First-principles data

We ran GFN1-xTB (tight binding) on tetragonal ordered In₀.₂₅Ga₀.₇₅As (No. 115) and found that its volume is 24.3 Å³ per atom.
We ran r2SCAN meta-GGA on VTaNb2C4 (I-4m2) and found that its formation energy is -0.64 eV per atom.
When trigonal Zn₂MgS₂Te (No. 156) is calculated with r2SCAN meta-GGA (remark: doubtful: it includes the strain energy of another functional's geometry), the formation energy is -1.02 eV per atom.
We ran DFT-LDA on W2CSi (P-6m2) and found that its calculated band gap is 0.00 eV.
When zinc-blende aluminium arsenide (at a pressure of 1 GPa) is calculated with revPBE, the hole mass (harmonic mean over directions) is 0.245 m_e.
When α-GeTe (R3m) (+2.4% biaxial strain in the (0001) plane) is calculated with mBJ, the calculated band gap is 0.82 eV. When unstrained GeTe (R3m) is measured, the optical gap is 0.5 eV.
When tetragonal titanium trialuminide (TiAl₃) (No. 139) (fixed VAl₃ cell) is calculated with r2SCAN meta-GGA, the density of states within about 0.2 eV of the Fermi level is 0.401 states/eV per atom, the mean Fermi velocity is 4.917 10⁵ m/s, the Drude plasma energy (mean over directions) is 4.520 eV, the Drude plasma energy (in the basal plane) is 4.632 eV, the Drude plasma energy (along c) is 4.288 eV and the resistivity times mean free path, ρλ (mean over directions) is 13.54 10⁻¹⁶ Ω m².
When ZrRuN (P4/nmm) is calculated with GGA-PBEsol, the density of states within about 0.2 eV of the Fermi level is 0.935 states/eV per atom, the spin polarisation near the Fermi level is 9.01 %, the largest spin moment on one atom is 0.324 μB, the Drude plasma energy (mean over directions) is 4.619 eV, the Drude plasma energy (in the basal plane) is 5.476 eV and the Drude plasma energy (along c) is 2.013 eV.
We ran GGA-PBEsol on cubic Y-Au compound YAu (No. 221) (fixed YCu cell) and found that its density of states within about 0.2 eV of the Fermi level is 0.627 states/eV per atom and its mean Fermi velocity is 6.291 10⁵ m/s.
When LiInSe2 (R-3m) is calculated with GGA-PBEsol, the volume is 21.1 Å³ per atom.
We ran PET-OMat-S (machine-learned potential) on zinc-blende gallium monoarsenide (+2.4% [110] uniaxial strain, lateral dimensions fixed) and found that its energy relative to the unstrained cell is 4.749 meV/atom and its uniaxial stress, positive in tension is 2.607 GPa.
When rhombohedral magnesium titanium tin oxide (Mg₂TiSnO₆) (No. 146) is calculated with B3LYP, the calculated band gap is 5.08 eV.
We ran rev-vdW-DF2 on wurtzite CdTe (P63mc) (at 1.5 GPa) and found that its volume is 34.9 Å³ per atom. When CdTe (F-43m) at ambient pressure is measured, the volume is 34.01 Å³/atom (diffraction).
We ran r2SCAN meta-GGA on WMoN2 (P3m1) and found that its volume is 11.7 Å³ per atom.
When tetragonal TaSiC₂ (No. 115) is calculated with PET-OMAD-S (machine-learned potential), the shear modulus (Hill average) is 80.45 GPa, the Young's modulus (Hill average) is 213.8 GPa, the elastic constant C11 is 368.6 GPa, the elastic constant C12 is 87.88 GPa, the elastic constant C13 is 161.3 GPa and the elastic constant C33 is 318.9 GPa.
When cubic perovskite potassium metatantalate (biaxial ε_∥ = +2%, (001) plane) is calculated with r2SCAN meta-GGA, the energy relative to the unstrained cell is 14.77 meV/atom and the mean in-plane stress, positive in tension is 9.189 GPa.